Simulation summary

With r2SCAN, we obtain for RbCuMnS₂ (I4̄m2) a theoretical least direct gap of 2.23 eV. Calculations on Be₂As₂O₇ (Pm) with HSE06 yield a theoretical least direct gap of 3.99 eV. With rev-vdW-DF2, we obtain for Ge₂SeS (Pmc2₁) a theoretical least direct gap of 0.28 eV. Measurements on Ge2SeS (alloy, Pnma) find a smallest direct gap of 1.38 eV (polarised absorption and photoreflectance). With HSE06, we obtain for CaPtF₆ (R3̄) a theoretical least direct gap of 4.99 eV. Calculations on Hf₂Os₃Sb₂ (R3m) with HSE06 yield a theoretical least direct gap of 0.52 eV. Calculations on SrCaAg₂Bi₂ (P3m1) with HSE06+D3 yield a theoretical least direct gap of 0.29 eV, a density of 8.13 g/cm³ and an energy above competing phases of 6 meV/atom. With r²SCAN+rVV10, we obtain for Ca₂BrCl₃ (Pn3̄m) a theoretical least direct gap of 4.95 eV. With HSE06, we obtain for Y₃AsTe₂Cl₂ (Cmmm) a theoretical least direct gap of 1.47 eV.